crystal	space group	method	volume per atom [Å3/atom]	experiment
NdHoGeCl2	#156	r²SCAN+rVV10	27.0	-
cesium hafnium fluoride Cs2HfF6	#164	DFT-r2SCAN	19.5	volume = 19.65 Å³/atom (diffraction)